{"formula": "MoCoB", "sg": "Pnma", "case": "-0.5% biaxial strain in the (010) plane", "xc": "LAK", "theoretical bandgap [eV]": 0.0}
{"formula": "LaNd", "sg": "R-3m, no. 166", "xc": "MACE-MPA-0 (machine-learned potential)", "K_0 [GPa]": 28}
{"formula": "Mg5O6Zn", "sg": "C2/m, no. 12", "case": "(010)-plane biaxial strain: -1.5%", "xc": "GGA-PBE", "elastic strain energy [meV per atom]": 5.180, "mean in-plane normal stress in the tension-positive convention [GPa]": -5.546}
{"formula": "rutile niobium dioxide", "xc": "GGA-PBEsol", "V/N [Å³ per atom]": 12, "observed": "NbO2 (I41/a): volume = 11.68 Å³/atom (diffraction)"}
{"formula": "CuIr", "sg": "P-6m2, no. 187", "xc": "MACE-MPA-0 (machine-learned potential)", "elastic constant C44 [GPa]": 67.06, "ν_VRH": 0.333, "longitudinal wave velocity of the polycrystalline aggregate [km s⁻¹]": 4.804, "polycrystalline shear wave velocity [km s⁻¹]": 2.404, "Debye temperature from elastic wave velocities [K]": 338.4}
{"formula": "In8TeSSe6", "sg": "R3m", "xc": "r2SCAN+D3(BJ)", "average electron effective mass [m_e]": 0.11}
{"formula": "CaMg", "sg": "Pm-3m", "xc": "PET-OMat-S (machine-learned potential)", "V/N [Å³ per atom]": 31}
{"formula": "PbGe2SiO8", "sg": "P3m1", "xc": "GGA-PBEsol", "V/N [Å³ per atom]": 22}